Simulation summary

With PET-OMat-S (machine-learned potential), we obtain for Mg2GeSiSb4 (space group I-4) a lowest zone-center optical phonon frequency (negative if imaginary) of 41.80 cm^-1.
With DFT (r2SCAN), we obtain for AlB2-type ZrB2 ([11-20], [1-100] shear strain component = +2.25%) a lowest zone-center optical phonon frequency (negative if imaginary) of 444.8 cm^-1.
With PET-OMat-S (machine-learned potential), we obtain for ScZn2 (space group P6/mmm) a lowest zone-center optical phonon frequency (negative if imaginary) of 108.3 cm^-1.
With DFT-LDA, we obtain for TiTe2 (space group P63/mmc) a lowest zone-center optical phonon frequency (negative if imaginary) of 27.58 cm^-1.
With MACE-MPA-0 (machine-learned potential), we obtain for ZrCu3S4 (space group P-43m) a lowest zone-center optical phonon frequency (negative if imaginary) of 66.96 cm^-1.
Calculations on CaSnP2 (space group I-42d) with DFT (PBEsol) yield a lowest zone-center optical phonon frequency (negative if imaginary) of 68.68 cm^-1.
With DFT (PBEsol), we obtain for YMgRh2Ge2 (space group P-3m1) a lowest zone-center optical phonon frequency (negative if imaginary) of 113.1 cm^-1, a phonon-limited in-plane resistivity ρab at 300 K of 17.18 μΩ·cm, a phonon resistivity ρph parallel to c at T = 300 K of 25.60 μΩ·cm, a total EPC strength λ of 0.370 and a conduction-electron mean free path at 300 K of 6.861 nm.
With vdW-DF2, we obtain for VRh (space group Cmmm) a lowest zone-center optical phonon frequency (negative if imaginary) of 116.2 cm^-1.
With r2SCAN+rVV10, we obtain for SnSO (space group P21212) (on the lattice of PbSO) a lowest zone-center optical phonon frequency (negative if imaginary) of 50.44 cm^-1.
Calculations on beta-GaSe (space group P63/mmc) (initially P63/mmc) with rev-vdW-DF2 yield a lowest zone-center optical phonon frequency (negative if imaginary) of 18.26 cm^-1, a lattice thermal conductivity (κxx + κyy + κzz)/3 at 300 K of 14.55 W/m·K, a phonon thermal conductivity κph in the plane normal to c at 300 K of 20.91 W/m·K, a lattice thermal conductivity κL along c at 300 K of 1.832 W/m·K and an average κL at 300 K (isotopically pure) of 15.20 W/m·K. When GaSe (P-6m2) is measured, the thermal conductivity is 2 W/(m K) (single crystal, along c, 300 K, read from curves of Guseinov & Rasulov 1966). When GaSe (phase not stated) is measured, the thermal conductivity is 9 W/(m K) (in the basal plane).
Calculations on MnRhPtAl (space group F-43m) with hybrid DFT (HSE06) yield a lowest zone-center optical phonon frequency (negative if imaginary) of 161.1 cm^-1.
With DFT (r2SCAN), we obtain for AgCuCdSiTe4 (space group I-4) (+2% biaxial strain in the (110) plane) a lowest zone-center optical phonon frequency (negative if imaginary) of 35.97 cm^-1.
Calculations on Hf2ZrTi3N6 (space group C2/m) (+0.8% uniaxial strain along [100]) with PET-MAD-S 1.6 (machine-learned potential) yield a lowest zone-center optical phonon frequency (negative if imaginary) of 106.2 cm^-1.
Calculations on Pb4SnTe5 (space group R-3m) with GFN1-xTB (tight binding) yield a lowest zone-center optical phonon frequency (negative if imaginary) of 41.39 cm^-1.
Calculations on Ta4WRu (space group P4/mmm) with DFT (PBEsol) yield a lowest zone-center optical phonon frequency (negative if imaginary) of 74.43 cm^-1, a phonon-limited in-plane resistivity ρab at 300 K of 7.709 μΩ·cm, a phonon resistivity ρph parallel to c at T = 300 K of 14.61 μΩ·cm, a total EPC strength λ of 0.285 and a conduction-electron mean free path at 300 K of 14.06 nm.
With r2SCAN+D3(BJ), we obtain for Mg2Al2S2Se3 (space group P-3m1) (-4.5% uniaxial deformation along [1-100], cell otherwise fixed) a lowest zone-center optical phonon frequency (negative if imaginary) of 37.78 cm^-1.